{"formula": "Cu3ZnAl2", "sg": "P4/mmm", "xc": "r²SCAN+rVV10", "volume [Å³/atom]": 12.6}
{"formula": "AlW₂MoN₄", "sg": "P3m1", "xc": "PET-OMat-S (machine-learned potential)", "bulk modulus [GPa]": 256}
{"formula": "SnNaAs", "sg": "P6₃mc", "xc": "r²SCAN+rVV10", "volume [Å³/atom]": 26.7}
{"formula": "AuScO₂", "sg": "R3̄m", "xc": "SevenNet-0 (machine-learned potential)", "shear modulus (Hill average) [GPa]": 32.10, "Young's modulus (Hill average) [GPa]": 89.27, "elastic constant C11 [GPa]": 173.7, "elastic constant C12 [GPa]": 77.33, "elastic constant C13 [GPa]": 114.6, "elastic constant C33 [GPa]": 365.3}
{"formula": "AlIn₃S₆", "sg": "R3", "xc": "HSE", "electron effective mass [m_e]": 0.13}
{"formula": "MgAl", "sg": "Pm-3m", "lab value": "MgAl (phase not stated): band gap = 0 eV (metallic, no gap)", "xc": "HSEsol", "theoretical band gap [eV]": 0.00}
{"formula": "SbTlF6", "sg": "R-3", "xc": "SevenNet-l3i5 (machine-learned potential)", "elastic constant C44 [GPa]": 5.56, "Poisson's ratio (Hill average)": 0.210, "longitudinal speed of sound in a polycrystal [km/s]": 1.331, "transverse speed of sound in a polycrystal [km/s]": 0.806, "elastic Debye temperature [K]": 93.33}
{"formula": "AlCo₂Lu₂", "sg": "Immm", "xc": "HISS", "remark": "doubtful: it relaxed to a cell whose proportions differ from the given one's by over 8%", "volume [Å³/atom]": 17.1}
{"formula": "Ni3SeO5", "sg": "R3", "xc": "optB88-vdW", "magnetic moment [μB/atom]": 0.18}
{"formula": "PdCo₃Ni₂", "sg": "P6̄m2", "case": "-0.5% isotropic strain within the (112̄0) plane", "xc": "optB88-vdW", "magnetic moment [μB/atom]": 1.12}
{"formula": "BiSr₂Cs₂As", "sg": "P4mm", "xc": "PET-OMAD-S (machine-learned potential)", "bulk modulus [GPa]": 16}
{"formula": "Er3InN", "sg": "Pm-3m", "lab value": "volume = 21.25 Å³/atom (diffraction)", "xc": "MACE-MPA-0 (machine-learned potential)", "volume [Å³/atom]": 21.7}
{"formula": "Mg₄SeTe₃", "sg": "I4̄2m", "case": "+1.6% isotropic strain within the (001) plane", "xc": "DFT-LDA", "energy relative to the unstrained cell [meV/atom]": 1.550, "mean in-plane stress, positive in tension [GPa]": 0.541}
{"formula": "Ga₅AlAs₄Bi₂", "sg": "P3m1", "xc": "GGA-PBEsol", "shear modulus (Hill average) [GPa]": 26.81, "Young's modulus (Hill average) [GPa]": 69.50, "elastic constant C11 [GPa]": 92.55, "elastic constant C12 [GPa]": 41.87, "elastic constant C13 [GPa]": 31.85, "elastic constant C33 [GPa]": 115.5}
{"formula": "Zr3SnO8", "sg": "P-43m", "xc": "r²SCAN", "theoretical smallest direct gap [eV]": 4.680}
{"formula": "InKS₂", "sg": "I4̄m2", "xc": "AK13", "mean electronic relative permittivity": 3.812, "long-wavelength refractive index (mean over directions)": 1.952}